Computed values

Formula; Symmetry; Case; measured; Functional; Result
ZrIrSb; F-43m; -; -; PBEsol; bulk modulus 165 GPa
YIn2GaN4; Pm; -; -; PBEsol; effective mass of electrons 0.12 mₑ
2H-ZnS; -; +2.4% strain applied along the [11-20] axis; unstrained ZnS (P63mc): volume 19.81 Å³/atom (diffraction); PET-MAD-S 1.6 (machine-learned potential); volume per atom 19.8 Å^3/atom
CdHfN2; P3m1; -; -; SCAN+rVV10; calculated band gap 1.42 eV